Calculated properties

NiPrB₂ [Amm2, #38]; MS-B86bl (remark: not the ground state); magnetic moment: 0.54 μ_B/atom
ErMnIr4 [F-43m], on the lattice of ErMnCo4; BLYP+U; magnetic moment: 0.78 μ_B/atom
NiFePt₂Ca₄N₂ [I4/mmm, #139], -1.6% biaxial strain in the (001) plane; EV93; magnetic moment: 0.20 μ_B/atom
Ag₂FePd₃ [P4/mmm, #123]; r2SCAN+rVV10; magnetic moment: 0.66 μ_B/atom
Ni₄Pt [I4/m, #87], -1.5% uniaxial strain along [110]; DFT (r2SCAN); magnetic moment: 0.70 μ_B/atom
L12-ordered Pt₃Co, -1.5% biaxial strain in the (001) plane; DFT (LDA); magnetic moment: 0.71 μ_B/atom [experiment: unstrained Co0.25Pt0.75 (Pm-3m): saturation moment per atom = 0.61 μB]
PdNiCo [Imm2, #44]; DFT (PBEsol); magnetic moment: 0.94 μ_B/atom
AlFe₃Ge₂ [Cmmm, #65]; DFT (PBEsol); magnetic moment: 0.70 μ_B/atom
InRhNiHf [F4̄3m, #216], on the lattice of HfRuRhIn; rSCAN; magnetic moment: 0.00 μ_B/atom
AlCoIrTa [R3m, #160]; MS1; magnetic moment: 0.00 μ_B/atom
NiFeP [P6̄2m, #189], +3.6% shear strain between [11-20] and [0001]; MS0; magnetic moment: 0.62 μ_B/atom
ZnNiLa₂ [Fm3̄m, #225], on the lattice of Y2NiZn; optB88-vdW; magnetic moment: 0.00 μ_B/atom
NiCrSe₂ [P3̄1m, #162]; DFT (LDA) (remark: not the ground state); magnetic moment: 0.54 μ_B/atom
elpasolite CuKCs₂F₆; DFT (r2SCAN); magnetic moment: 0.20 μ_B/atom
InCo₂Ti [Fm3̄m, #225]; DFT (LDA); magnetic moment: 0.23 μ_B/atom
L12 CrNi3 [Pm-3m], +2% uniaxial strain along [001], other dimensions held; DFT (PBEsol); magnetic moment: 0.54 μ_B/atom